Calculated properties

DFT (PBEsol) gives GeIr₂Si (Pmn2₁, No. 31) (ε_[100] = -3%, uniaxial) a unit-cell edge length a of 3.260 Å, a lattice constant b of 5.626 Å, a cell length c of 6.361 Å, a theoretical density of 13.81 g/cm³, a mean NN distance of 2.451 Å and a minimum first-shell distance around Ge of 2.475 Å.

MACE-MPA-0 (machine-learned potential) gives GeSi7 (R3m) a mean atomic volume of 21 Å^3/atom.

DFT (PBEsol) predicts that a sheet of NbWSe4 (+1.5% biaxial strain in its plane) has a mean NN distance of 2.546 Å, a distance between the outermost atomic planes of 3.355 Å, a minimum first-shell distance around W of 2.532 Å and a longest W–neighbour distance in the first coordination sphere of 2.553 Å.

PW91 predicts that wurtzite GeSi (ε_[112̄0] = -4.5%, uniaxial) has a strain-induced change in total energy of 22.07 meV atom⁻¹ and a uniaxial stress (tension positive) of -7.194 GPa.

PET-MAD-S 1.6 (machine-learned potential) gives Ge₆Si₅Zr (P3m1, No. 156) a formation energy per atom of 0.1 eV per atom.

DFT (r2SCAN) predicts that CaNSe₃ (R3̄, No. 148) has a density of states within about 0.2 eV of the Fermi energy of 0.156 states/eV per atom.

HSE06@PBE gives AlCa₂O₆Ta (I4/m, No. 87) (ε_[100] = -3%, uniaxial) a calculated minimum vertical band gap of 5.909 eV.

PET-OMat-S (machine-learned potential) predicts that WSi₂ (tungsten silicide) (Fm3̄m, No. 225) has a formation energy per atom of 0.5 eV per atom. When WSi2 (C11 tetragonal, I4/mmm) is measured, the formation enthalpy is -22 kcal/mol.

DFT (PBE) predicts that MgSiO3 (C2/m) (+2.25% uniaxial strain along [010]) has a lowest zone-center optical phonon frequency (negative if imaginary) of 148.2 cm-1.

DFT (PBEsol) gives a sheet of AsSbSe2Te a calculated minimum vertical band gap of 0.872 eV.

MACE-MPA-0 (machine-learned potential) predicts that Hf₃N₈Zr₅ (P3m1, No. 156) has a formation energy per atom of -1.7 eV per atom.

AM05 predicts that anatase hafnium dioxide (I4₁/amd, No. 141) has a mean atomic volume of 14 Å^3/atom. In the lab, HfO2 (P21/c) shows a volume of 11.53 Å³/atom (diffraction).

DFT (PBE) predicts that Mg3ZnO4 (Pm-3m) (+2.4% shear strain between [001] and [110]) has a static dielectric constant ε_0 of 14.

DFT (PBE) predicts that C₃PbSi₂ (Imm2, No. 44) (ε_[010] = +1.6%, uniaxial) has a lowest zone-center optical phonon frequency (negative if imaginary) of 154.9 cm-1.

DFT (PBEsol) predicts that O₅TaV (I4mm, No. 107) has a mean atomic volume of 17 Å^3/atom. When O5TaV (Pnma) is measured, the volume is 16.19 Å³/atom (diffraction).

vdW-DF-C09 predicts that a free-standing 2D crystal of HfSe₄W has a density of states within about 0.2 eV of the Fermi energy of 0.509 states/eV per atom.